Calculated properties

Mg3(BO3)2 [Pnnm], (011) surface; r²SCAN+rVV10; ionization energy 6.6 eV
Cs2SeS [P21/c]; r²SCAN; shear modulus of elasticity 4 GPa; E 10 GPa
olivine-type NaGdGeO4; an estimate of Ce³⁺'s light (r²SCAN+U ΔSCF and a learned potential's force constants, scaled to measurement); est. Ce(III) 5d-to-4f transition energy in emission 2.79 eV
Ti2TaSn [Fm-3m]; r²SCAN; maximum on-site magnetic moment 0.65 Bohr magnetons; μ_0M_s 0.00 T; spin polarization ratio at the Fermi energy (absolute value) 0.00 %; E(lowest non-FM order) − E(FM) -8 meV per magnetic atom
Cs3Fe2F9 [P63/mmc]; r²SCAN+U; shear modulus of elasticity 12 GPa; E 31 GPa
calcium polonide [Fm-3m, no. 225]; HSE06; calculated minimum vertical gap between the valence and conduction bands 2.41 eV; calculated band gap with SOC 1.26 eV
MgMn3O4 [Pm-3m]; r²SCAN+U; volumetric mass density 4.95 g/cm³; E_hull (compound itself excluded from the hull) 26 meV/atom
Zn3P2S8(010) surface [C2, no. 5]; r²SCAN; specific surface energy 0.2 J/m²